Simulation summary

crystal & symmetry & theory & result & measured \\
\hline
ZnAu$_{4}$Pd$_{3}$ & C2/m, No. 12 & r2SCAN & DOS at E$_{F}$ with SOC 0.37 per eV per atom & - \\
ordered Sr$_{0.25}$Ca$_{0.75}$Ag$_{2}$ & R3m, No. 160 & r2SCAN & average Bader volume per Sr atom 20.0 Å3; average Bader volume per Ca atom 15.6 Å3; average Bader volume per Ag atom 25.5 Å3 & - \\
orthorhombic MnWO4 (manganese tungstate) & Cmcm & r2SCAN+U & maximum spin moment within an atomic sphere 4.20 Bohr magnetons; energy change from the most favourable altermagnetic order to the most favourable competing order -1.8 meV per magnetic atom & MnWO4 (wolframite, monoclinic P2/c): ordered moment = 4.5 μB (for Mn, 9 K, neutron diffraction) \\
Ba2Ir2Sn2B & C2/m & r2SCAN & CIELAB lightness L* 69; a* coordinate in CIELAB color space -2; CIELAB b* (+ yellow, − blue) -2; C* value in CIELAB color space 2 & - \\
GaCo$_{4}$Zr & F$\bar{4}$3m, No. 216 & r2SCAN with spin–orbit coupling & zirconium orbital moment m$_{orb}$ for S ∥ a -0.014 Bohr magnetons; cobalt orbital moment m$_{orb}$ for S ∥ a 0.082 Bohr magnetons & - \\
In$_{2}$Ni$_{8}$P & P4/mmm, No. 123 & r2SCAN & real part of the dielectric constant at a wavelength of 633 nm -9.3; optical dielectric constant (imaginary part, 633 nm) 18 & - \\
CuBaTe$_{2}$S$_{4}$ & I$\bar{4}$2m, No. 121 & r2SCAN & wavelength of the reflectance dip 400 nm; reflectivity at the dip 26 % & - \\
TiNiPt3 & C2/m & r2SCAN & unsigned on-site spin magnetic moment (Ni, w/ SOC) 0.65 Bohr magnetons; spin contribution to the total magnetic moment with SOC 0.76 μB per formula unit & - \\
BaIn & Cmcm & r2SCAN & bare Drude plasma energy 2.02 eV; minimum unscreened ħω_p over polarizations 1.91 eV; lowest plasmon excitation energy 9.54 eV; fraction of incident sunlight absorbed by an opaque specimen 46 %; daylight transmission at 10 nm thickness 22 %; hyperbolic bandwidth 0.00 eV & - \\
BeCdSi2As4 & I-4 & r2SCAN & electron effective mass m* 0.34 m0 & - \\
V$_{2}$SrF$_{6}$ & P$\bar{3}$1m, No. 162 & r2SCAN+U & AFM–PM transition temperature T$_{N}$ 51 K; T$_{ord}$ (mean field) 139 K; Curie-Weiss temperature θ$_{CW}$ -141 K; spin-wave bandwidth 24 meV; spin-wave velocity v$_{sw}$ (maximum) 8.0 km/s & - \\
FeMnMg$_{30}$O$_{32}$ & Pmmm, No. 47 & r2SCAN+U shifted to the HSE06 gap & direct optical absorption onset E$_{onset}$ at 1 μm⁻¹ 5.69 eV; theoretical onset–gap separation (E$_{onset}$ − E$_{gap}$) 1.86 eV; direct optical absorption onset E$_{onset}$ at 10 μm⁻¹ 6.39 eV; direct-transition absorption coefficient α(589 nm) 0.00 per μm; theoretical maximum power conversion efficiency of a 0.5 μm thick solar cell from direct absorption 0.0 % & - \\
AgBa$_{4}$I$_{5}$ & Immm, No. 71 & HSE06 & theoretical electronic band gap 0.0 eV & - \\
ZrCu$_{3}$Te$_{4}$ & P$\bar{4}$3m, No. 215 & r2SCAN+rVV10 & Cu 3d orbital occupancy per atom 9.7; copper 3d band centre (filled states only, Fermi level at zero) -2.33 eV; Zr 4d orbital occupancy per atom 3.1; zirconium 4d band centre (filled states only, Fermi level at zero) -2.17 eV; Te 5s orbital occupancy per atom 1.8; tellurium 5s band centre (filled states only, Fermi level at zero) -10.89 eV & - \\
Ga$_{2}$Pd$_{9}$Zr & P4/mmm, No. 123 & r2SCAN & real part of the dielectric constant at a wavelength of 633 nm 7.6; optical dielectric constant (imaginary part, 633 nm) 35 & - \\
Rh$_{2}$Ca & P6$_{3}$/mmc, No. 194 & r2SCAN & CIELAB lightness L* 81; a* coordinate in CIELAB color space 1; CIELAB b* (+ yellow, − blue) 0.00; C* value in CIELAB color space 1 & - \\